r²SCAN gives Li₄O (P6/mmm, hexagonal) a formation energy of -0.91 eV/atom.
r2SCAN+U predicts that Lu2NiO5 (C2/m) has a formation energy of -2.74 eV/atom.
r²SCAN predicts that NiAs-type CrTe has a formation energy of -0.37 eV/atom.
r²SCAN predicts that MnRu (Pm3̄m, cubic) has a formation energy of -0.12 eV/atom.
PBEsol gives VCuSi₂ (P4/nmm, tetragonal) a formation energy of -0.41 eV/atom.
r2SCAN+rVV10 predicts that MgGe₂Se₅ (C2/m, monoclinic) has a formation energy of -0.53 eV/atom.
r²SCAN gives LaSc₂N₃ (P3, trigonal) a formation energy of -1.88 eV/atom.
r2SCAN+rVV10 predicts that RuPd₃P₅ (Pc, monoclinic) has a formation energy of -0.50 eV/atom.
rev-vdW-DF2 predicts that NO₂ (Pnma, orthorhombic) has a formation energy of -0.20 eV/atom.
r2SCAN+rVV10 predicts that Be₂Bi₃ (P3̄m1, trigonal) (spin-unpolarized) has a formation energy of 0.16 eV/atom.
r2SCAN+rVV10 predicts that Ni₄P₅ (C2/m, monoclinic) (spin-unpolarized) has a formation energy of -0.43 eV/atom.
r²SCAN gives ScGaO (P2/c, monoclinic) (spin-unpolarized) a formation energy of -2.29 eV/atom.
r2SCAN+rVV10 gives AgCuSF₆ (P1, triclinic) a formation energy of -1.63 eV/atom.
r²SCAN gives YNi₂Au₃ (Pc, monoclinic) a formation energy of -0.44 eV/atom.
r²SCAN predicts that C14 ZrAl2 (P63/mmc) has a formation energy of -0.61 eV/atom. Measurements on it find a formation enthalpy of -147 kJ/mol (give or take 0.024, at 298 K, from a review of thermodynamic studies).
r2SCAN+rVV10 predicts that RbN (C2/m, monoclinic) has a formation energy of -0.17 eV/atom.